First-principles data

1. hexagonal Hg₃AsSe₄I in P6₃mc: HSE06+D3 cell volume per atom 27.5 Å3/atom
2. monoclinic PtBr₄ in C2/c: r2SCAN+rVV10 cell volume per atom 27.9 Å3/atom
3. tetragonal NiFeO₂ in I4₁/amd: r2SCAN+U magnetization M 0.50 μ_B/atom
4. orthorhombic Cs₂BiOF₃ in Pmc2₁: r²SCAN ρ_calc 5.60 g/cm3, formation energy ΔEcp relative to the most competing phases 79 meV per atom, cohesive energy per atom 3.70 eV/atom
5. BaPt5Si3 in Cmcm, no spin: r²SCAN cell volume per atom 17.8 Å3/atom
6. tetragonal Li₃VS₄ in I-42m: r²SCAN formation energy per atom -1.17 eV/atom
7. tetragonal Na₃MgH₅ in P4/mbm: r²SCAN cell volume per atom 12.7 Å3/atom
8. tetragonal CaBeH₄ in I4₁/a: PBE0 calculated band gap Eg 4.74 eV
9. tetragonal LuRu₂Si₂ (0 0 1) surface in I4/mmm: r²SCAN γ_surf 1.65 J/m^2
10. YbAuBi in F-43m: r²SCAN ρ_calc 11.84 g/cm3, formation energy ΔEcp relative to the most competing phases -83 meV per atom, cohesive energy per atom 3.38 eV/atom, DOS at EF 0.21 per eV per atom
11. monoclinic MoO₃ in Pm: HSE06 calculated band gap Eg 0.70 eV; vs experimental value: MoO3 (orthorhombic alpha-MoO3, Pnma): band gap = 3.2 eV
12. orthorhombic SrLa₄PtSi₄ in Cmcm: r²SCAN maximum magnetic moment on an individual atom 0.17 μB, saturation magnetization 0.00 T, absolute spin polarisation at the Fermi level 0.0 %, energy advantage of parallel spin alignment over the best alternative arrangement -9 meV per magnetic atom
13. triclinic Li₅Fe₂Si₂O₉ in P-1: r2SCAN+U cell volume per atom 8.1 Å3/atom
14. monoclinic CH₃B₃O₃ in C2: GGA-PBE magnetization M 0.00 μ_B/atom
15. trigonal AlWReO₈ in P3m1: r2SCAN+rVV10 calculated band gap Eg 3.50 eV
16. tetragonal LaRhSi in P4/nmm: r2SCAN+rVV10 cell volume per atom 21.0 Å3/atom